Computed values

formula & symmetry & case & theory & remark & result & lab value \\
\hline
Ni2In-type Mg2Sn & P63/mmc & - & PBEsol & - & heat of formation -0.1 eV per atom & Mg2Sn (Fm-3m): formation enthalpy = -78.4 kJ/mol \\
MoCrN & P4/nmm & on the lattice of NbCrN & LDA & - & density of states within about 0.2 eV of the Fermi energy 0.595 states/eV per atom & - \\
β-Si3N4 & P6_3/m, No. 176 & biaxial ε_∥ = +0.5%, (0001) plane & r2SCAN & without LO-TO splitting & ω_max(Γ) 1060 1/cm & unstrained Si3N4 (P63/m): highest zone-centre phonon = 1047 cm⁻¹ (Raman) \\
K3LaY2Te6 & C2/m, No. 12 & - & HSEsol & doubtful: it includes the strain energy of another functional's geometry & formation energy referenced to the R-3m phases of KLaTe2 and KYTe2 4.204 meV atom⁻¹ & - \\
InGaS3 & Cmc21 & -1% uniaxial strain along [100] & MACE-MPA-0+D3(BJ) (machine-learned potential) & - & softest optical mode frequency at q = 0 (negative if unstable) 45.33 1/cm & - \\
SrNiSiN & P4/nmm & on the lattice of SrNiGeN & HSE06 & doubtful & density of states within about 0.2 eV of the Fermi energy 0.155 states/eV per atom & - \\
HgZn4Se2Te3 & R3m & +2.4% uniaxial strain along [11-20], other dimensions held & PET-OMat-S+D3(BJ) (machine-learned potential) & - & strain energy per atom 3.665 meV atom⁻¹; uniaxial tensile stress (negative in compression) 1.742 GPa & - \\
SrScPt2Zn & I-4m2, No. 119 & - & r2SCAN & - & lattice constant a 4.211 Å; c lattice constant 11.95 Å; calculated density 9.216 g cm⁻³; average nearest-neighbor distance 2.787 Å & - \\
TiCr3Al2 & P4/mmm, No. 123 & - & PBEsol & - & calculated density 5.211 g cm⁻³; average nearest-neighbor distance 2.606 Å; lattice constant a 3.013 Å; c lattice constant 9.047 Å; ⟨d_NN⟩ (Cr site, 8-fold coordination) 2.610 Å & - \\
BaAgAuF6 & C2, No. 5 & - & PBEsol & - & hole effective mass (harmonic mean over directions) 1.571 m_e; Hill-averaged shear modulus G_H 9.84 GPa; polycrystalline Young's modulus (Hill) 27.13 GPa; Poisson's ratio (Hill) 0.378; longitudinal acoustic velocity (polycrystalline average) 2.890 km/s & - \\
SrCuO6I & P312, No. 149 & uniaxially strained by +1.5% along [1-100] & r2SCAN & - & mean atomic volume 14 A^3/atom & - \\
rhombohedral KNbO3 & - & - & SevenNet-0 (machine-learned potential) & - & mean atomic volume 14 A^3/atom & KNbO3 (P4mm): volume = 12.98 Å³/atom (diffraction) \\
NiCuAl2 & P4/mmm, No. 123 & - & PBEsol & - & heat of formation -0.5 eV per atom & - \\
Ga6P2As3Sb & P-4m2, No. 115 & biaxial ε_∥ = +1%, (001) plane & PBEsol & - & strain energy per atom 1.601 meV atom⁻¹; half-trace of the in-plane stress tensor (compression negative) 1.117 GPa & - \\
HfMoSi2C4 & P3m1, No. 156 & - & r2SCAN & - & mean atomic volume 12 A^3/atom & - \\
MgCdSnS3 & P3m1, No. 156 & biaxial ε_∥ = -0.5%, (11-20) plane & LDA & - & strain energy per atom 0.426 meV atom⁻¹; half-trace of the in-plane stress tensor (compression negative) -0.681 GPa & - \\
InGaB2N4 & I-42m, No. 121 & - & r²SCAN+rVV10 & - & hole effective mass (harmonic mean over directions) 0.480 m_e & - \\
wurtzite InP & - & - & r²SCAN0 & - & mean atomic volume 25 A^3/atom & InP (F-43m): volume = 25.41 Å³/atom (diffraction) \\
RbZnP & P6_3/mmc, No. 194 & - & PBEsol & - & B_0 40 GPa & - \\
NiAs-type TiS & - & biaxial ε_∥ = -2.4%, (10-10) plane & r²SCAN+rVV10 & doubtful: the average over energy may be far from the value at the Fermi level itself, and can even change the other way & density of states within about 0.2 eV of the Fermi energy 0.580 states/eV per atom & - \\
HfCoGe2Si2 & R3m, No. 160 & - & PBEsol & - & elastic modulus C33 298.5 GPa; elastic modulus C44 105.0 GPa; direction-averaged ω_p 4.005 eV; in-plane Drude plasma frequency 3.797 eV; c-axis Drude plasma frequency 4.393 eV; orientationally averaged ρλ figure of merit 19.01 10⁻¹⁶ Ω m² & - \\
gray As & R-3m & - & HSE06+D3(BJ) & - & softest optical mode frequency at q = 0 (negative if unstable) 197.2 1/cm & - \\
K2Au2SeS3 & Amm2, No. 38 & - & PBEsol & - & mean atomic volume 25 A^3/atom & - \\
NbRhPb & F-43m & - & PBEsol & doubtful & static dielectric constant 35 & - \\